The (11-20) surface of BaSrCuO2Br (#160) (film thickness 6.1 Å) was studied in LDA, where its ionization energy equals 3.22 eV.

Within vdW-DF-cx, a sheet of W2S3Se (Cm) (1 layer) is found to have a theoretical minimum direct band gap of 1.816 eV.

Within r2SCAN, the (001) surface of InScAl2O6 (#14) (film thickness 7.7 Å) is found to have an electron affinity (EA) of 4.05 eV.

BaCa2F6 (#71) was studied in PBE (remark: doubtful), where its direction-averaged hole mass mh (harmonic mean) equals 3.515 mₑ.

Within HSE03, the (010) surface of Ge2STe (#8) (film thickness 6.0 Å) is found to have an electron affinity (EA) of 4.11 eV.

The (100) surface of PtPdGe2 (#31) (film thickness 7.3 Å) was studied in PBE, where its near-Fermi-level density of states (DOS, window half-width ≈ 0.4 eV) equals 0.451 states/eV per atom.

The (010) surface of Cd5SeTe4 (#160) (film thickness 4.5 Å) was studied in PBE, where its ionization energy equals 5.31 eV.

A sheet of ZnCl2 (R-3m) (2 layers) was studied in r2SCAN+rVV10, where its ionization energy equals 8.19 eV.

TaWN2 (#25) (+1% in-plane biaxial strain, (010)-oriented (hexagonal parent {11-20})) was studied in PBEsol, where its near-Fermi-level density of states (DOS, window half-width ≈ 0.4 eV) equals 0.405 states/eV per atom.

tungsten diarsenide (#12) was studied in PBE, where its cell parameter a equals 9.166 Å, its lattice constant b equals 3.350 Å, its length of lattice vector c equals 7.742 Å, its density equals 10.68 g cm⁻³, its mean NN distance equals 2.568 Å and its lattice parameter β (conventional cell) equals 119.2 degrees. In experiments on it, a = 9.079, b = 3.318, c = 7.692 Å (on the paper's own axes).

Within PBEsol, a neutral Cd vacancy (next to 1 S and 3 Se) in Cd2SSe (R3m) (28-atom cell, from the pure elements) is found to have an E_f of 3.39 eV.

Within r2SCAN, a silicon atom occupying an aluminum lattice site (SiAl) (site 4 of 6) in GaAl6N7 (#160) (4.17% Si doping) is found to have a cell parameter a of 3.099 Å, a length of lattice vector c of 53.10 Å, a doped-site bond distance d_avg, averaged over the 4 nearest neighbours of 1.793 Å and a ΔV/V (per-atom volumes) of -0.409 %.